Computed values

| crystal | space group | functional | result | expt. |
|---|---|---|---|---|
| VRbF₃ | #194 | r2SCAN | average volume per atom 16.2 A^3/atom | VRbF3 (Pm-3m): volume = 14.63 Å³/atom (diffraction) |
| Li₂NaN | #194 | HSE06 | theoretical energy band gap 1.54 eV | - |
| YNaF₄ | #1 | r2SCAN | magnetic moment 0.00 μB per atom | - |
| rhombohedral In₂ZnS₄ | - | r²SCANh | magnetic moment 0.00 μB per atom | - |
| Li₂MnO₆H₆ | #159 | r²SCAN+rVV10 | average volume per atom 6.9 A^3/atom | - |
| AlRbO₂ | #33 | PBE | theoretical energy band gap 3.76 eV | - |
| NaReO4 | Cmcm | HSE06 | theoretical minimum direct energy gap 5.80 eV | - |
| Li₅NaB₂N₄ | #63 | r2SCAN | enthalpy of formation -0.89 eV per atom | - |
| K2CuTaS4 | C2 | r²SCAN+rVV10 | average volume per atom 25.6 A^3/atom | - |
| LiYS2 | R-3m | HSE06 | average volume per atom 20.2 A^3/atom | - |
| PbBa₄Br₁₀ | #71 | r²SCAN+rVV10 | average volume per atom 36.5 A^3/atom | - |
| Li2(N3)Cl | C222 | PBE | shear modulus 5 GPa; modulus of elasticity 14 GPa | - |
| DyNaS₂ | #166 | r2SCAN | average volume per atom 22.5 A^3/atom | - |
| YAs | #216 | HSE06 | enthalpy of formation -1.21 eV per atom | YAs (NaCl structure, Fm-3m): formation enthalpy = -77.4 kcal/mol |
| KLuP2S6 | P-1 | HSE06 | theoretical energy band gap 3.49 eV | - |
| IrLaSi | #129 | r²SCAN+rVV10 | average volume per atom 21.5 A^3/atom | IrLaSi (P213): volume = 21.47 Å³/atom (diffraction) |
| CdBaOS | #62 | r2SCAN | average volume per atom 24.4 A^3/atom | - |
| AgCs₂SbBr₆ double perovskite | - | r²SCAN+rVV10 | enthalpy of formation -1.24 eV per atom | - |
| RhCrSrO₄ | #11 | r²SCAN+U | magnetic moment 0.00 μB per atom | - |
| CuLiRb₂Cl₆ | #225 | r²SCAN+rVV10 | maximum on-site magnetic moment 0.81 Bohr magnetons; saturation magnetization 0.00 T; energetic preference for ferromagnetism over the lowest-lying alternative ordering -38.6 meV per magnetic atom | - |
| CsCl-type SrS | - | HSE06 | theoretical minimum direct energy gap 2.84 eV | SrS (phase not stated): smallest direct gap = 4.83 eV (2 K, at X) |
| BeK₃F₅ | #215 | HSE06 | magnetic moment 0.00 μB per atom | - |
| V₂TiH | #129 | r2SCAN | magnetic moment 0.00 μB per atom | - |
| UO₃ | #2 | r²SCAN+rVV10 | theoretical minimum direct energy gap 2.14 eV | UO3 (P21): band gap = 2.17 eV (experimental value quoted from Idriss) |
| HfPbBa₂O₆ | #127 | HSE06 | theoretical energy band gap 1.96 eV | - |
| BaMn3O4 | Fm-3m | r2SCAN | maximum on-site magnetic moment 2.64 Bohr magnetons; saturation magnetization 0.98 T; Fermi-level spin polarization magnitude 16 %; energetic preference for ferromagnetism over the lowest-lying alternative ordering 32 meV per magnetic atom | - |
| BiBaK | #62 | r²SCAN+rVV10 | magnetic moment 0.00 μB per atom | - |
| CrMnTlTe₂ | #119 | r2SCAN | enthalpy of formation -0.41 eV per atom | - |
| CoNiO₂ | #123 | r²SCAN linear response | mean-field T_N from linear-response exchange constants 556 K | - |
| Ni₅Mn₅H | #12 | r2SCAN | maximum on-site magnetic moment 3.74 Bohr magnetons; saturation magnetization 2.16 T; Fermi-level spin polarization magnitude 31 %; energetic preference for ferromagnetism over the lowest-lying alternative ordering 46 meV per magnetic atom | - |
| LiNa₂PO₄ | #31 | r2SCAN | average volume per atom 12.1 A^3/atom | - |
| NiSb₂ | #58 | r2SCAN | enthalpy of formation -0.19 eV per atom | formation enthalpy = -74.1 kJ/mol (ε) |